First-principles data

[revPBE] (100) tetragonal YTiGe surface (P4/nmm), 10.0 Å thick layer: electron work function = 2.87 eV
[DFT-PBE] WMo6 (C2/m): enthalpy of formation = 0.00 eV per atom
[RPBE] tetragonal AlGa2As3 (I-4m2), neutral Al antisite on the Ga site, 54 atoms per supercell, pure elements as reference (remark: doubtful: it includes the strain energy of another functional's geometry): formation enthalpy = -0.29 eV
[DFT (LDA)] trigonal ordered W0.5Mo0.5Se1.5Te0.5 (P3m1), neutral vacancy on the Mo sublattice (next to 3 Se and 3 Te), 36-atom supercell: calculated energy gap between occupied and unoccupied states = 0.000 eV
[HSE03] trigonal Te (P3121), (0001) surface, 13.9 Å film: calculated band gap = 0.00 eV; vs measured: bulk Te (P3121): band gap 0.33 eV (298 K)
[PBE0@PBE] K2NaSb (P63mc): calculated band gap = 1.40 eV
[PBE+U] tetragonal K2NiO2 (I4/mmm), P substitutional on O, 1-in-10 doping, with -1% equibiaxial strain parallel to (001): net spin magnetisation per cell = 9 Bohr magnetons, largest atomic spin magnetic moment = 1.403 Bohr magnetons
[DFT-PBE] Sn2GeS2Se4, As substituting for Se (site 1 of 4) in a sheet, 12.5% As (remark: doubtful): electron work function = 4.63 eV
[DFT (LDA)] CdO (Fm-3m), (001) surface, 9.4 Å film (remark: doubtful): density of states within about 0.2 eV of the Fermi energy = 0.064 states/eV per atom
[DFT (LDA)] rhombohedral Pt3SeS5 (R3), sheet, 2L (remark: doubtful): electron affinity (EA) = 5.19 eV
[rev-vdW-DF2] rhombohedral SnSb2Te4 (R-3m): a-axis length = 4.363 angstrom, c-axis length = 41.55 angstrom, ρ = 6.346 g/cm^3, mean nearest-neighbour (NN) spacing = 3.076 angstrom, average interlayer spacing = 13.85 angstrom; vs measured: a = 4.304, c = 41.739 Å (trigonal layered R-3m, 300 K, hexagonal setting, powder X-ray diffraction), density 6.493 g/cm³ (trigonal, calculated from lattice parameters)
[DFT-PBEsol] Cs2LiVS4 (Fddd), (100) surface, 4.4 Å film: surface energy = 0.86 J/m^2
[WC] cubic Mn (Fm-3m) (remark: doubtful): density of states within about 0.2 eV of the Fermi energy = 1.477 states/eV per atom, avg. Fermi velocity v_F = 4.014 10⁵ m/s
[MACE-MPA-0 (machine-learned potential)] orthorhombic ThOs2B2 (Fddd), Zr substitutional on Th, 1 out of 6: substitution energy E_sub = 1.28 eV
[PBE+D3(BJ)] AuCu3-type LaPb3: density of states within about 0.4 eV of the Fermi energy = 0.578 states/eV per atom, G_VRH = 25.57 GPa, Young's modulus (Voigt–Reuss–Hill average) = 66.21 GPa, elastic constant C11 = 76.91 GPa, elastic constant C12 = 42.25 GPa, elastic constant C44 = 33.18 GPa
[DFT-PBE] (001) rock-salt AgBr surface (Fm-3m), 8.8 Å thick layer: mean nearest-neighbour (NN) spacing = 2.880 angstrom, film thickness measured between the outermost atomic centers = 5.966 angstrom, separation of the closest pair of atoms = 2.836 angstrom